Within HSE06, HfZrTiGeO8 in I-4 (+3% (001) biaxial strain) is found to have a theoretical lowest direct bandgap of 4.721 eV. In experiments on unstrained RbBr (Fm-3m), the refractive index is 1.525 (at 10000 nm). In experiments on unstrained RbBr (NaCl structure, Fm-3m), the electronic permittivity is 2.33 (square of refractive index). Within PBE, the rubidium bromide RbBr in Fm-3m (lattice parameters set to KBr values) is found to have a direction-averaged optical dielectric constant of 2.632, a mean long-wavelength refractive index of 1.622 and an extraordinary minus ordinary refractive index of 0.000. the indium aluminum oxide InAlO3 in R-3c was studied in PBE, where its V/N equals 10.3 Å³ per atom. Within PET-MAD-S 1.6 (machine-learned potential), ordered Sn0.375Si0.625 in Cm is found to have a formation enthalpy of 0.20 eV/atom. the cobalt platinum silicide Co3PtSi4 in R3 was studied in PET-OMat-S (machine-learned potential), where its bulk modulus B equals 206 GPa. Measurements on unstrained InN (P63mc) find a volume of 15.39 Å³/atom (diffraction). wurtzite InN in P63mc (+2.4% biaxial strain in the (0001) plane) was studied in PBE, where its V/N equals 16.6 Å³ per atom. In the lab, WN (P-6m2) shows a volume of 10.23 Å³/atom (diffraction). WN in F-43m was studied in r2SCAN+SOC, where its V/N equals 12.5 Å³ per atom. In the lab, C (Fd-3m) shows a band gap of 5.48 eV (diamond, 0 K). Within HSE06, C in Fd-3m is found to have a theoretical bandgap of 5.31 eV.